## vacancy-ordered double perovskite Rb2TeCl6 [Fm-3m]
PBE0@PBE results
calculated band gap: 4.11 eV
measured: optical gap = 2.38 eV (300 K, diffuse reflectance)